Simulation summary

K2MoCl6 (potassium hexachloromolybdate(IV)) [Fm-3m] | LDA | volume: 23 Å³/atom; vs experiment: volume = 26.55 Å³/atom (diffraction)
Mg3CdZn2O6 [Cm] | PBE0@PBE | calculated E_g: 3.6 eV
Ca2SrP2O8 [R-3m], +3.6% uniaxial strain along [0001] | r²SCAN (remark: doubtful) | hole eff. mass (directional harmonic avg.): 2.038 mₑ
Ge2SbGaTe5 [P3m1], under biaxial strain of +3% in the (0001) plane | LDA | strain energy: 10.03 meV per atom | direction-averaged in-plane stress σ_ip (positive for tension): 1.955 GPa